First-principles data

At the r²SCAN level, ThNiIn [P-62m] shows a lattice constant a of 7.321 Å and a lattice constant c of 4.154 Å. When ThNiIn (P-62m) is measured, a = 7.367 Å (Fe2P type, along a). According to PBEsol, the (010) surface of MgCd2HgSe4 [Cm] (4.3 Å film) has an electron affinity of 3.90 eV. At the TPSS level, MgSiO3 [C2/m] shows a mean electron effective mass of 0.42 electron masses. At the vdW-DF-C09 level, a neutral vacancy on the Cd sublattice (site 1 of 2) in Cd2Zn2S3Se [P3m1, #156] (32-atom supercell, referenced to the pure elements) (remark: doubtful: it includes the strain energy of another functional's geometry) shows a formation energy of 3.66 eV. At the r²SCAN level, D023 zirconium trialuminide shows a density of states within about 0.4 eV of the Fermi level of 0.242 states/eV per atom. According to PBE, a Cl-for-S substitution (next to 3 Be and 1 Zn) in BeZnS2 [P3m1, #156] (-3% biaxial strain in the (0001) plane, 1/18 doping) has a lattice constant a of 3.531 Å, a lattice constant c of 6.165 Å, a mean distance from the doped site to its 4 nearest neighbours of 2.405 Å and a change in volume per atom of 0.808 %. At the PBEsol level, rock-salt titanium(III) nitride shows a volume of 9.3 Å³ per atom. When it is measured, the volume is 9.49 Å³/atom (diffraction). At the EAM (force field) level, MgAl [P2/m] shows a volume of 19.2 Å³ per atom. At the PBEsol level, Ga4AlP5 [R3m] shows a theoretical smallest direct gap of 1.765 eV. At the PET-OMat-S+D3(BJ) (machine-learned potential) level, a sheet of InGaSe2 [P-3m1] (3 layers) shows a cleavage energy of 0.31 J/m². At the PBE level, the (100) face of WMoC [I-4m2, #119] (8.6-Å-thick slab) shows a density of states within about 0.2 eV of the Fermi level of 0.633 states/eV per atom. At the PBEsol level, the (100) face of NiPdSi2 [P21, #4] (13.5-Å-thick slab) shows a work function of 4.88 eV. According to r2SCAN+D3(BJ), ordered Al0.5Ga0.5Sb [P-4m2, #115] has a theoretical band gap of 0.78 eV. At the optB88-vdW level, a neutral Al antisite on the Sc site in Sc2Ta2Al3 [Cmmm, #65] (periodic cell with 28 atoms) shows a density of states within about 0.4 eV of the Fermi level of 0.544 states/eV per atom. According to LDA, the (001) face of fcc metallic silver (10.4-Å-thick slab) has a density of states within about 0.2 eV of the Fermi level of 0.265 states/eV per atom. At the r²SCAN level, a K-for-Ba substitution in BaTe2O6 [P21/m, #11] (site fraction 1/4) shows a lattice constant a of 5.587 Å, a lattice constant b of 7.332 Å, a lattice constant c of 7.118 Å, a mean distance from the doped site to its 10 nearest neighbours of 3.056 Å and a change in volume per atom of 0.959 %.